{"formula": "Zr3Fe", "sg": "C2/m", "xc": "r2SCAN", "V/N [Å³ per atom]": 20.2, "observed": "Zr3Fe (Cmcm): volume 20.09 Å³/atom (diffraction)"}
{"formula": "Li2NiMoO4", "sg": "P-1", "xc": "r²SCAN+U", "maximum local moment m_max [μB]": 1.66, "magnetization [T]": 0.00, "FM stabilisation energy against the most favourable competing order [meV per magnetic atom]": -56}
{"formula": "MnRhO3", "sg": "C2", "xc": "r²SCAN+U", "remark": "the magnetic order is undecided", "magnetization M [Bohr magnetons per atom]": 0.80}
{"formula": "Li2ZnO2", "sg": "Fdd2", "xc": "r²SCANh", "ΔHf [eV per atom]": -1.84}